Simulation summary

* chalcopyrite cadmium tin diarsenide: DFT-HSE06 computed electronic band gap 0.27 eV; vs experiment: band gap 0.26 eV (chalcopyrite, 0 K)
* Y₄O₄S₃ [Amm2, no. 38]: DFT-HSE06 computed electronic band gap 3.13 eV
* Ag2FeGeS4 [Pmn21]: DFT-r2SCAN computed electronic band gap 0.83 eV
* Zr3WN6 [Cmc21]: DFT-HSE06 computed electronic band gap 2.57 eV
* yttrium orthoscandate [P6₃cm, no. 185]: DFT-HSE06 computed electronic band gap 4.87 eV; vs experiment: YScO3 (phase not stated): band gap 5.8 eV (film, co-sputtered on Ge)
* CaHf(AsO₄)₂ [C2/m, no. 12]: r2SCAN+rVV10 computed electronic band gap 4.18 eV
* Pt₂InSe₃ [P-3m1, no. 164]: DFT-r2SCAN computed electronic band gap 0.00 eV
* Rb₂Sn₃O₇ [Pnma, no. 62]: DD-RSH-CAM with spin-orbit coupling computed electronic band gap 5.13 eV
* Sr₄V₄O₁₁ [C2/m, no. 12]: DFT-HSE06 computed electronic band gap 2.35 eV
* Pd₁₄GaSn [P4/mmm, no. 123]: DFT-r2SCAN computed electronic band gap 0.00 eV
* Ge₃AsP₂ [C2/m, no. 12]: DFT-HSE06 computed electronic band gap 1.09 eV
* SnW₂O₈ [C2/c, no. 15]: DFT-HSE06 computed electronic band gap 4.01 eV
* scheelite-type potassium tetraoxotechnetate(VII): DFT-HSE06 computed electronic band gap 4.77 eV
* Ag₂MgGeSe₄ [I-4, no. 82]: r2SCANh computed electronic band gap 1.62 eV
* Cd(SH)Br [P6₃mc, no. 186]: an optimally tuned hybrid with spin-orbit coupling computed electronic band gap 4.72 eV
* pyrochlore yttrium dititanate: PBE0 computed electronic band gap 5.30 eV
* Ta2Pt3S8 [Pbam]: DFT-HSE06 computed electronic band gap 1.14 eV
* calcium metaborate-I: DD-r2SCANH computed electronic band gap 9.33 eV
* Al₂C [P6₃/mmc, no. 194]: DFT-HSE06 computed electronic band gap 0.38 eV
* La₃Pt₂ [R-3, no. 148]: DFT-r2SCAN computed electronic band gap 0.00 eV
* Ho₂Pt₈B [Pm, no. 6]: DFT-r2SCAN (remark: 4f levels left out) computed electronic band gap 0.00 eV
* Zn₄O(AsO₄)₂ [P2₁/c, no. 14]: DD-r2SCANH with spin-orbit coupling computed electronic band gap 5.30 eV
* KNd3Te4 [R-3m]: r2SCAN+rVV10 (remark: 4f levels left out) computed electronic band gap 0.00 eV
* ordered In₀.₇₅Al₀.₂₅P [I-42m, no. 121]: HSEsol computed electronic band gap 2.05 eV; vs experiment: In0.75Al0.25P (alloy, P63mc): band gap 2.05 eV (nanostructure, 300 K, cathodoluminescence)
* spinel magnesium orthogermanate: G0W0 with spin-orbit coupling computed electronic band gap 6.55 eV; vs experiment: Mg2GeO4 (spinel, Fd-3m): optical gap 5.1 eV (film, spectroscopic ellipsometry)
* BaSr₂Nb₂O₈ [R-3m, no. 166]: DFT-HSE06 computed electronic band gap 5.92 eV
* Cd₄Al₆O₁₂Te [I-43m, no. 217]: DD-r2SCANH with spin-orbit coupling computed electronic band gap 5.06 eV
* alpha-silver antimony disulfide [C2/c, no. 15]: DFT-HSE06 computed electronic band gap 1.99 eV; vs experiment: band gap 1.7 eV (miargyrite)
* CuCdAuSiSe₄ [I-4, no. 82]: DFT-HSE06 computed electronic band gap 0.99 eV
* Hg₂SiO₄ [Pnma, no. 62]: DFT-HSE06 computed electronic band gap 1.90 eV
* WSb₁₄O₂₄ [P1, no. 1]: HSEsol computed electronic band gap 3.82 eV
* MgNbBr₆ [P-31c, no. 163]: DFT-HSE06 computed electronic band gap 1.42 eV